Formula	Symmetry	System	Method	Average volume per atom [A^3/atom]	measured
Mg5HgO6	C2/m	-	GGA-PBEsol	10.3	-
WIr7	Fm-3m	-	r²SCAN	14.3	-
GaAl5P6	P-4m2	at p = 3 GPa	r²SCAN	19.8	-
zircon-type ScVO4	I41/amd	at 4 GPa	HSE	11.4	ScVO4 (I41/amd) at ambient pressure: volume 11.79 Å³/atom (296 K, diffraction)
BaGaAlSe4	P4/nbm	-	r²SCAN	29.3	-
MgIr2Sn2	P-3m1	(11-20) biaxial strain, ε = +0.75%	OFR2	18.7	-
HfMoSn2S8	C2/m	at p = 1 GPa	r²SCAN	22.6	-
Y2S3	R-3c	-	GGA-PBEsol	24.6	Y2S3 (P21/m): volume 23.57 Å³/atom (293 K, diffraction)